Calculated properties

DFT (PBEsol) gives GaInCu2Te4 (I-4) a ΔE_f of -0.21 eV atom⁻¹. DFT (PBEsol) gives PbHgSe2 (P4/mmm) a V/N of 25.6 Å^3/atom. PBE+D3(BJ) predicts that BeCdSSe (P3m1) has an arithmetic mean of the Voigt and Reuss shear moduli of 25.02 GPa, a Young's modulus E in the Hill approximation of 66.25 GPa, an elastic stiffness c11 of 83.60 GPa, an elastic stiffness c12 of 43.44 GPa and an elastic stiffness c13 of 41.64 GPa. In experiments on unstrained Te (P3221), the band gap is 0.33 eV. DFT (PBE) predicts that t-Te (+1.5% equibiaxial strain in (0001), other strain components zero) (remark: doubtful: the gap is so narrow that the bands may be crossed or inverted) has a calculated band gap E_g of 0.06 eV. DFT (PBEsol) predicts that Sn2PbCaO6 (P4/mmm) has a ΔE_f of -1.83 eV atom⁻¹. mBJ gives TiMg2SiO6 (R3) ((10-10)-plane biaxial strain: -0.8%) (remark: doubtful) an electron effective mass of 3.76 m_0. DFT (PBEsol) gives defect chalcopyrite HgGa2Te4 (I-4) a V/N of 31.2 Å^3/atom. r2SCAN meta-GGA gives ScInZn4O7 (P6_3/mmc) a calculated lowest direct band-gap energy E_dir of 1.756 eV. DFT (PBEsol) gives Cs6OCl4 (R-3c) a ΔE_f of -1.79 eV atom⁻¹. optB86b-vdW gives Al2NP (R3m) ((0001)-plane biaxial strain: -1.5%) a V/N of 14.8 Å^3/atom. HSE06@PBE gives Sr2OBr2 (Cmmm) (with the lattice vectors of Sr2OCl2) a calculated lowest direct band-gap energy E_dir of 4.890 eV. r2SCAN+rVV10 predicts that PbCdSe2 (Cm) has a lattice constant a of 12.12 Å, a unit-cell parameter b of 4.145 Å, a c lattice constant of 4.344 Å, a D_calc of 7.270 g/cm^3, an average nearest-neighbor distance of 2.724 Å and a β (conventional cell) of 90.55 degrees. SevenNet-l3i5 (machine-learned potential) gives AgWO3 (Pm-3m) a B_0 of 155 GPa. Experimentally, Mg0.5Zn0.5O (alloy) has a band gap of 4.5 eV (film, metastable solid solution). HSE06@PBE gives ZnMgO2 (R-3m) a calculated band gap E_g of 4.49 eV. DFT (PBEsol) predicts that a two-dimensional (2D) nanosheet of GeBi2Te4 (both in-plane lattice constants changed by +4%) (remark: doubtful) has an E_vac − E_F of 5.44 eV. SevenNet-0 (machine-learned potential) predicts that Nb4TaN5 (R-3m) has a minimum optical phonon frequency ω_min at the Γ point (imaginary modes negative) of 50.42 cm^-1. When Ta4N5 (I4/m) is measured, a = 6.835, c = 4.272 Å. DFT (PBEsol) gives Ta4N5 (I4/m) a lattice constant a of 6.827 Å, a c lattice constant of 4.262 Å, a D_calc of 13.27 g/cm^3, an average nearest-neighbor distance of 2.100 Å, a minimum distance from N to its nearest neighbors of 2.070 Å and a longest N–X distance (X = first-shell neighbor) of 2.207 Å. In experiments on CoSi2 (Fm-3m), the Young's modulus is 160 GPa, the C11 is 225 GPa (single crystal, 298 K, ultrasonic), the C12 is 138 GPa (single crystal, 298 K, ultrasonic) and the C44 is 84 GPa (single crystal, 298 K, ultrasonic). MACE-MPA-0 (machine-learned potential) gives fluorite-type CoSi2 an arithmetic mean of the Voigt and Reuss shear moduli of 72.92 GPa, a Young's modulus E in the Hill approximation of 194.4 GPa, an elastic stiffness c11 of 240.9 GPa, an elastic stiffness c12 of 169.9 GPa and an elastic stiffness c44 of 117.6 GPa. r2SCAN meta-GGA predicts that W2Ta3C5 (Immm) ((001)-plane biaxial strain: +0.5%) has a density of states N(E) averaged over approximately E_F ± 0.2 eV of 0.388 states/eV per atom. Experiment gives SiO2 (P41212) a formation enthalpy of -908.3 kJ/mol, or -3.138 eV/atom (298 K). DFT (PBE) predicts that low cristobalite (SiO2) has a ΔE_f of -2.70 eV atom⁻¹. In experiments on unstrained Pb2O3 (P21/c), the density is 10.05 g/cm³ (298 K). DFT (PBEsol) predicts that Pb2O3 (P2_1/c) (+3.6% axial strain in the [100] direction) has a lattice constant a of 7.829 Å, a unit-cell parameter b of 5.599 Å, a c lattice constant of 7.757 Å, a D_calc of 9.833 g/cm^3, an average nearest-neighbor distance of 2.187 Å and a minimum distance from O to its nearest neighbors of 2.134 Å. MACE-MPA-0 (machine-learned potential) predicts that Sc2AlGaO6 (R3) has a ΔE_f of -3.09 eV atom⁻¹. SCAN predicts that Ga4InYN6 (Cm) has a calculated band gap E_g of 1.66 eV. SevenNet-l3i5 (machine-learned potential) gives ZnMgF4 (Cmmm) a minimum optical phonon frequency ω_min at the Γ point (imaginary modes negative) of 75.32 cm^-1.